Task: estimate the SevenNet-l3i5 (machine-learned potential) result for CoNb5Ta4 (P4/mmm, no. 123).
Answer: formation enthalpy 0.0 eV/atom

When CO2 (Pa-3) is measured, a = 5.575 Å (cubic, CO2 type, 83 K) and the density is 1560 kg/m³ (dry ice).
Q: What does HSE06+D3 give for CO2 (Pa-3)?
A: The a-axis lattice constant is 5.681 Å, the ρ_calc is 1.594 g cm⁻³, the avg. NN distance r_NN is 1.162 Å, the minimum first-shell distance around O is 1.162 Å and the largest O–ligand distance in the first coordination shell is 1.162 Å.

Q: What does r2SCAN+D3(BJ) give for C16H6F4N2O2 (P21/c, no. 14) (at 4 GPa) (remark: doubtful: two programs disagree under rVV10)?
A: The effective mass of electrons is 3.96 m_0.

Q: What does SCAN give for Pb2MnNSb (P4/mmm) (remark: not the ground state)?
A: The density of states N(E) averaged over approximately E_F ± 0.2 eV is 0.439 states/eV per atom, the degree of spin polarisation around E_F is -1.86 % and the maximum local spin moment is 4.020 μ_B.

Measurements on Nb6.5Ni6.5 (alloy, R-3m) find a formation enthalpy of -293.8 kJ/mol (calorimetry).
Q: What does TM give for NbNi (Pmma, no. 51)?
A: The formation enthalpy is -0.1 eV/atom.

Q: What does PBEsol+U give for AsPSnZn (I212121, no. 24)?
A: The average volume per atom is 23 Å3/atom.

Q: What does DD-RSH-CAM give for HfPt4Sb4Ti2 (Aem2, no. 39)?
A: The calculated energy band gap is 1.1 eV.

Task: estimate the WC result for MgSr2Te3 (P-3m1, no. 164).
Answer: B_0 42 GPa

Q: What does OFR2 give for copper(II) metavanadate (Amm2, no. 38)?
A: The total magnetic moment per atom is 0.1 μB/atom.

Task: estimate the LAK result for NiAs-type PtSn.
Answer: density of states N(E) averaged over approximately E_F ± 0.2 eV 0.356 states/eV per atom and average v_F 10.18 10⁵ m/s

Q: What does LAK give for CoNiSi2 (P21, no. 4) (remark: doubtful: it includes the strain energy of another functional's geometry)?
A: The formation enthalpy is -0.3 eV/atom.

Q: What does DFT (r2SCAN) give for Ge3IrSr (I4mm, no. 107) (+0.75% uniaxial strain along [110])?
A: The density of states N(E) averaged over approximately E_F ± 0.2 eV is 0.324 states/eV per atom, the strain energy is 0.346 meV/atom and the uniaxial tensile stress (negative in compression) is 0.794 GPa.

Task: estimate the PET-OMat-S (machine-learned potential) result for Al2NiRh (Fm-3m, no. 225).
Answer: arithmetic mean of the Voigt and Reuss shear moduli 38.49 GPa, Young's modulus (Voigt–Reuss–Hill average) 107.4 GPa, stiffness matrix element C11 177.8 GPa, stiffness matrix element C12 167.0 GPa, stiffness matrix element C44 103.7 GPa and ν_H 0.395

Q: What does DFT-PBEsol give for CrFe3Nb2 (P63/mmc, no. 194)?
A: The a-axis lattice constant is 4.794 Å, the lattice constant c is 7.622 Å, the ρ_calc is 8.873 g cm⁻³, the avg. NN distance r_NN is 2.474 Å, the minimum first-shell distance around Cr is 2.378 Å and the largest Cr–ligand distance in the first coordination shell is 2.378 Å.

Q: What does MS0 give for NbWTi2Te8 (Pmm2) (remark: doubtful: it includes the strain energy of another functional's geometry)?
A: The formation enthalpy is -0.4 eV/atom.

Q: What does DFT (LDA) give for Nb6PdPt (Pm-3, no. 200) (remark: doubtful)?
A: The density of states N(E) averaged over approximately E_F ± 0.2 eV is 1.218 states/eV per atom.

Q: What does rev-vdW-DF2 give for Ti2F3Br3 (Amm2)?
A: The formation enthalpy is -2.3 eV/atom.

Q: What does hybrid DFT (HSE06) give for Hg2S5Zn3 (R3m, no. 160) (-3% uniaxial strain along [1-100], other dimensions held)?
A: The calculated E_g (direct) is 1.601 eV, the strain energy is 6.582 meV/atom and the uniaxial tensile stress (negative in compression) is -3.023 GPa.

Q: What does OFR2 give for Cl4CrLi2 (C2/m, no. 12)?
A: The total magnetic moment per atom is 0.0 μB/atom.

Experimentally, C10H22 (P-1) has a volume of 7.93 Å³/atom (150 K, diffraction).
Q: What does rVV10 give for n-decane (C10H22) (remark: doubtful)?
A: The average volume per atom is 7 Å3/atom.

Q: What does DFT-PBEsol give for CdPdSr2 (P4/mmm, no. 123) (remark: doubtful)?
A: The average v_F is 5.280 10⁵ m/s.

Experiment gives Al0.8Sc0.2N (wurtzite, P63mc) a refractive index of 2.124 (film, at 1550 nm, in the basal plane, prism coupling).
Task: estimate the DFT-PBEsol result for ScAl4N5 (Immm) (-2.4% biaxial strain in the (001) plane).
Answer: onset of the high-absorption region (α ≥ 10/μm) 3.898 eV, reflectance at 589 nm 20.90 %, index of refraction n for 589 nm light 2.683, imaginary part of the refractive index at 589 nm 0.056, index of refraction n for 193 nm light 2.873 and imaginary part of the refractive index at 193 nm 0.764

Q: What does hybrid DFT (HSE06) give for InGa2AlAs4 (I-4)?
A: The ρ_calc is 4.993 g cm⁻³, the avg. NN distance r_NN is 2.481 Å, the a-axis lattice constant is 5.786 Å, the lattice constant c is 11.54 Å and the As-site bond length averaged over the 4 nearest neighbours is 2.505 Å.

Q: What does TM give for Th3P4-type S4Sm3 (on the lattice of La3S4)?
A: The total magnetic moment per atom is 2.3 μB/atom.